Calculated properties

HfZr2CN2 (P-3m1)
functional: WC
density of states within about 0.2 eV of the Fermi energy: 0.284 states/eV per atom

B2 VRu (Pm-3m)
functional: MACE-MPA-0 (machine-learned potential)
remark: without LO-TO splitting
highest phonon wavenumber at q = 0 (without LO–TO splitting): 137 cm⁻¹

In4As3Sb (P3m1)
functional: GGA-PBEsol
heat of formation: -0.14 eV per atom

hexagonal zinc sulfide
functional: GGA-PBEsol
remark: without LO-TO splitting
highest phonon wavenumber at q = 0 (without LO–TO splitting): 338 cm⁻¹
measured: ZnS (F-43m): highest zone-centre phonon 278 cm⁻¹ (at 16 K, by Raman scattering)